Simulation summary

L12 Pt3Cr in #221, +2.25% biaxial strain in the (110) plane by HSE06 => magnetic moment 0.71 μB per atom; vs experiment: Pt3Cr (Pm-3m): net moment 0.63 μB/atom (from the magnetisation, on an annealed alloy)
1T-MnSe2, +0.75% biaxial strain in the (0001) plane by r2SCAN => magnetic moment 1.01 μB per atom; vs experiment: MnSe2 (P-3m1): saturation moment per atom 1.3 μB (monolayer, film, approximate, MBE-grown on GaSe-seeded GaAs)
Al4NiCuRh6 in #139 by HSE06 => magnetic moment 0.15 μB per atom
GaIr3YGd in #160, at 8 GPa by PBEsol => magnetic moment 1.17 μB per atom
MoNbSeTe3 in #156 by N12-SX => magnetic moment 0.08 μB per atom
CoZn3N in #123, +1% uniaxial strain along [001] by LDA => magnetic moment 0.10 μB per atom
CoNi5 in Cmmm by vdW-DF2 => magnetic moment 0.80 μB per atom
Ir3Cr in #221, +2% uniaxial strain along [111] by PBEsol => magnetic moment 0.30 μB per atom
Al3CoRh2Ti3 in #189 by r2SCAN+rVV10 => magnetic moment 0.06 μB per atom
stannite-type FeCu2GeSe4 by r2SCAN => magnetic moment 0.00 μB per atom
PtNiF6 in #148, +1.5% biaxial strain in the (10-10) plane by r2SCAN+rVV10 => magnetic moment 0.25 μB per atom; vs experiment: unstrained PtNiF6 (LiSbF6 type, R-3): saturation moment per atom 0.136 μB (4.2 K, magnetization vs 1/H)
CuBa2TeO6 in #139 by PBEsol+SOC => magnetic moment 0.08 μB per atom
Sn8Ru3Mn in #89 by r2SCAN => magnetic moment 0.34 μB per atom
β-TiBr3, at 3 GPa by r2SCAN+rVV10 (remark: doubtful: the k-mesh, or the interpolation on it, may be too coarse) => magnetic moment 0.04 μB per atom
CrBa2SbO6 in #225, +1.5% biaxial strain in the (111) plane, other dimensions held by HSE06 => magnetic moment 0.30 μB per atom
NiCs2F5 in #123, -3.6% uniaxial strain along [001], other dimensions held by r2SCAN+rVV10 => magnetic moment 0.00 μB per atom
Fe5Hf in #216 by r2SCAN+rVV10 => magnetic moment 1.95 μB per atom
rhombohedral double perovskite NiMnLa2O6 by PBEsol => magnetic moment 0.50 μB per atom; vs experiment: NiMnLa2O6 (P21/c): saturation moment per atom 0.439 μB (polycrystal, 5 K, magnetization up to 5 T)
PdNiFe2 in #12 by LDA => magnetic moment 1.56 μB per atom
LiFeBr4 in I-4 by r2SCAN+rVV10 (remark: doubtful: it relaxed to a cell whose proportions differ from the given one's by over 8%) => magnetic moment 0.83 μB per atom
VPd3 in Fmmm by HSE03 => magnetic moment 0.64 μB per atom
Ni2TiCoN in #123, on the lattice of CoPtNi2N by r2SCAN (remark: doubtful) => magnetic moment 0.12 μB per atom
ZnNi4Yb in #216, on the lattice of YbNi4Au by HSE06 (remark: doubtful) => magnetic moment 0.29 μB per atom
MnMg3Se4 in P-42m by r2SCAN => magnetic moment 0.00 μB per atom
Cd3NiO4 in #47 by LDA => magnetic moment 0.00 μB per atom
MnFeZn4 in P4/mmm by HSE06 => magnetic moment 1.17 μB per atom
PtZrVS6 in #156 by rVV10+SOC => magnetic moment 0.12 μB per atom
MnAuCsTe2 in #67, on the lattice of CsAuHgTe2 by HSE06 => magnetic moment 1.00 μB per atom
InFe in #221 by SCAN => magnetic moment 1.24 μB per atom
Mn2Co3Al in Cmmm by rev-vdW-DF2 => magnetic moment 1.34 μB per atom
VClBr3 in Pmn21 by HSE06+D3(BJ) => magnetic moment 0.20 μB per atom
Co4AgNb in #216 by LDA (VWN) (remark: doubtful) => magnetic moment 0.44 μB per atom